Simulation summary

r2SCAN meta-GGA run on (PH4)(HF2) in P-421m finished: volume = 9 Å^3/atom
HSE06 with spin-orbit coupling run on Rb2CuAuBr6 in I4/mmm finished: theoretical VBM–CBM gap = 0.7 eV
r2SCAN meta-GGA run on potassium periodate (KIO4) in I41/a finished: relative mass loss Δm/m0 for the first O2 release step = 7.0 %
r2SCAN meta-GGA run on SrCd3 in P63/mmc finished: ρ = 6.42 g/cc, cohesive energy (E_coh) = 1.52 eV atom⁻¹, Fermi-level density of states = 0.47 per eV per atom
PBEsol+DMFT at 1200 K, paramagnetic run on La2MnNbO6 in P21/c, double counting: following, kelvin: 1200 finished: DMFT gap in the paramagnetic phase = 0.4 eV, largest long-lived local moment of the paramagnet along a single axis from dynamical mean-field theory = 4.8 Bohr magnetons, maximum instantaneous local moment along a single axis (DMFT) = 4.82 Bohr magnetons
DD-r2SCANH with spin-orbit coupling run on Ba3Hf2GeO9 in P-3m1 finished: bandgap difference (lowest direct − fundamental, DD-r2SCANH) = 0.21 eV
r2SCAN+D4 run on Bi5Se2S3I5 in Cm finished: enthalpy of formation = -0.5 eV atom⁻¹ [measured: BiS0.6Se0.4I (alloy, Pnma): formation enthalpy = -111.6 kJ/mol, or -0.3856 eV/atom (298 K, EMF of concentration cells)]
DFT (PBE) run on CsCoSn2S6 in P-31m finished: ρ = 3.44 g/cc, E_compound − E_competing phases = -52 meV atom⁻¹, cohesive energy (E_coh) = 3.67 eV atom⁻¹
r2SCAN meta-GGA run on Rb2PdCr9S16 in P-1 finished: maximum on-site magnetic moment = 2.77 Bohr magnetons, volume magnetization μ0M = 0.00 T, energy gain of the FM state over the most stable alternative spin configuration = -20 meV per magnetic atom
r2SCAN+rVV10 run on Cs2WSe4 in Pnma finished: magnetic moment = 0.0 μB/atom
RPBE run on MgCo2NiC in P4/mmm, compare: mixture finished: electronic band gap from the Hammer–Hansen–Nørskov (RPBE) functional = 0.00 eV
r2SCAN+rVV10 run on LiPbBiCl6 in P-6 finished: magnetic moment = 0.0 μB/atom
r2SCAN meta-GGA run on LiLa2NiO5 in Ima2 finished: maximum on-site magnetic moment = 1.27 Bohr magnetons, volume magnetization μ0M = 0.00 T, energy gain of the FM state over the most stable alternative spin configuration = -77 meV per magnetic atom
r2SCAN meta-GGA run on SrAgBi in P63mc finished: modulus of rigidity (G) = 24 GPa, modulus of elasticity = 60 GPa
DFT (PBEsol) run on La2InGe2 in P4/mbm finished: magnetic moment = 0.0 μB/atom
r2SCAN meta-GGA run on spinel Lu2FeS4 finished: magnetic moment = 0.0 μB/atom
r2SCAN+rVV10 run on K2AgBi in P63/mmc finished: theoretical VBM–CBM gap = 0.0 eV
r2SCAN meta-GGA run on Lu2YZrN4 in P4/mmm finished: modulus of rigidity (G) = 154 GPa, modulus of elasticity = 367 GPa
DFT (PBE) run on BaB2Se6 in Cmce finished: enthalpy of formation = -0.6 eV atom⁻¹
r2SCAN+U run on V3O4 in P-1 finished: degree of spin polarisation of a current flowing in the best direction = 0.0 %, largest altermagnetic splitting between spin-up and spin-down bands = 0.00 eV, avg. altermagnetic splitting ΔE_avg = 0.000 eV
r2SCAN meta-GGA run on LiAuO in I4/mmm finished: volume = 13 Å^3/atom
HSE06 hybrid DFT run on PbHg3Te4 in I-42m finished: theoretical min. direct gap = 1.46 eV
r2SCAN meta-GGA run on ScMgAu in P-62m finished: modulus of rigidity (G) = 18 GPa, modulus of elasticity = 51 GPa
r2SCAN meta-GGA run on K2UO4 in I4/mmm finished: volume = 18 Å^3/atom [measured: volume = 17.62 Å³/atom (diffraction)]
r2SCAN meta-GGA run on TiNb4Be2Si in I4/mcm finished: enthalpy of formation = -0.3 eV atom⁻¹
r2SCAN meta-GGA run on Lu5NiPb3 in P63/mcm finished: ρ = 11.48 g/cc, E_compound − E_competing phases = 12 meV atom⁻¹, cohesive energy (E_coh) = 4.42 eV atom⁻¹, Fermi-level density of states = 0.65 per eV per atom
DFT (PBE) run on NaCaMoN3 in Cc finished: volume = 16 Å^3/atom
PBE0 run on KIF4 in P2/c finished: enthalpy of formation = -1.9 eV atom⁻¹
a fit to the RPA's screening (on r2SCAN's bands) run on CsLiZn2Br6 in P1 finished: screening wave vector = 1.20 Å⁻¹
r2SCAN meta-GGA run on EuHf(BO3)2 in R-3 finished: volume = 12 Å^3/atom
r2SCAN meta-GGA run on Ca2LuRuO6 in P21/c finished: volume = 12 Å^3/atom
r2SCAN meta-GGA run on Y2NiReO6 in P21/c finished: ρ = 7.49 g/cc, E_compound − E_competing phases = 55 meV atom⁻¹, cohesive energy (E_coh) = 6.40 eV atom⁻¹